AlC₂MoNb₂ (space group No. 186) by DFT-PBEsol (remark: without LO-TO splitting) → top zone-centre optical mode 690 cm-1
Hg₄Se₂Te₃Zn (space group No. 160) by PET-OMat-S (machine-learned potential) (remark: without LO-TO splitting) → top zone-centre optical mode 168 cm-1
Zr2N2Te (space group P63/mmc) by DFT-PBEsol (remark: without LO-TO splitting) → top zone-centre optical mode 574 cm-1
CdHg₄S₃Te₂ (space group No. 160) by PET-MAD-S 1.6 (machine-learned potential) (remark: without LO-TO splitting) → top zone-centre optical mode 269 cm-1
B₃N₄Sc (space group No. 6) by DFT-HSE06 (remark: without LO-TO splitting) → top zone-centre optical mode 1224 cm-1
HfPt₄W (space group No. 47) by DFT-PBEsol (remark: without LO-TO splitting) → top zone-centre optical mode 182 cm-1
GaAlB3N5 (space group R3m), at 10 GPa by DFT-r2SCAN (remark: without LO-TO splitting) → top zone-centre optical mode 1272 cm-1
Ag₂InO₄Sc (space group No. 164) by DFT-PBEsol (remark: without LO-TO splitting) → top zone-centre optical mode 658 cm-1
Li2BaO2 (space group P-3m1) by vdW-DF-cx (remark: without LO-TO splitting) → top zone-centre optical mode 535 cm-1
RuSn₂ (space group No. 140), +2% biaxial strain in (110), no Poisson relaxation by PET-OMAD-S (machine-learned potential) (remark: without LO-TO splitting) → top zone-centre optical mode 212 cm-1
HfTa2W3 (space group Amm2) by DFT-PBEsol (remark: without LO-TO splitting) → top zone-centre optical mode 199 cm-1
Cu₃Ru (space group No. 47) by PET-MAD-S 1.6 (machine-learned potential) (remark: without LO-TO splitting) → top zone-centre optical mode 241 cm-1
HfS₂ (space group No. 87) by DFT-PBEsol (remark: without LO-TO splitting) → top zone-centre optical mode 394 cm-1; vs measured: HfS2 (P-3m1): highest zone-centre phonon = 336 cm⁻¹ (single crystal, Raman scattering)
MgIn2Se2Te2 (space group P1) by PET-OMat-S (machine-learned potential) (remark: without LO-TO splitting) → top zone-centre optical mode 266 cm-1
CdKLiTe₂ (space group No. 119) by DFT-PBEsol (remark: without LO-TO splitting) → top zone-centre optical mode 284 cm-1
AuSn2Sb (space group R-3m), +2% biaxial strain in the (0001) plane by DFT-HSE06 (remark: without LO-TO splitting) → top zone-centre optical mode 123 cm-1
CdCl₆InRb (space group No. 149) by SevenNet-l3i5 (machine-learned potential) (remark: without LO-TO splitting) → top zone-centre optical mode 245 cm-1
ReRh₂ (space group No. 63), +2% biaxial strain in (010), no Poisson relaxation by DFT-PBEsol (remark: without LO-TO splitting) → top zone-centre optical mode 234 cm-1
hexagonal MnCoGe (space group P63/mmc) by HSE03 (remark: without LO-TO splitting) → top zone-centre optical mode 267 cm-1
Fe₄Si₃Ti (space group No. 123) by SevenNet-0 (machine-learned potential) (remark: without LO-TO splitting) → top zone-centre optical mode 390 cm-1
epsilon-Ag3Sn (space group Pmmn), -0.75% uniaxial strain along [010] by DFT-PBEsol (remark: without LO-TO splitting) → top zone-centre optical mode 162 cm-1
CGe₅Si₂ (space group No. 35), pressure: 12 GPa by DFT-r2SCAN (remark: without LO-TO splitting) → top zone-centre optical mode 678 cm-1
ordered Mg₀.₈Zn₀.₂S (space group No. 87) by DFT-r2SCAN (remark: without LO-TO splitting) → top zone-centre optical mode 299 cm-1
alpha-cristobalite GeO₂ (space group No. 92), under biaxial strain of -1% in the (100) plane by DFT-PBEsol (remark: without LO-TO splitting) → top zone-centre optical mode 909 cm-1; vs measured: unstrained GeO2 (rutile, P42/mnm): highest zone-centre phonon = 870 cm⁻¹ (B2g Raman)
CaLi₄N₂ (space group No. 166) by PET-OMat-S (machine-learned potential) (remark: without LO-TO splitting) → top zone-centre optical mode 526 cm-1
CrNa₂S₄Ti (space group No. 10) by DFT-r2SCAN (remark: without LO-TO splitting) → top zone-centre optical mode 341 cm-1
Ce₃GaN (space group No. 221) by MACE-MPA-0 (machine-learned potential) (remark: without LO-TO splitting) → top zone-centre optical mode 333 cm-1
Cd₄HgSeTe₄ (space group No. 82), +2.4% strain along the [110] axis, no transverse cell relaxation by PET-MAD-S 1.6 (machine-learned potential) (remark: without LO-TO splitting) → top zone-centre optical mode 158 cm-1
Ge3Si11 (space group R3m) by DFT-HSE06 (remark: without LO-TO splitting) → top zone-centre optical mode 512 cm-1
CdHg₂MgTe₄ (space group No. 82) by DFT (LDA) (remark: without LO-TO splitting) → top zone-centre optical mode 261 cm-1
alpha-Ti by MEAM (force field) (remark: without LO-TO splitting) → top zone-centre optical mode 257 cm-1
AlIn₂PSb₂ (space group No. 8) by DFT-PBEsol (remark: without LO-TO splitting) → top zone-centre optical mode 404 cm-1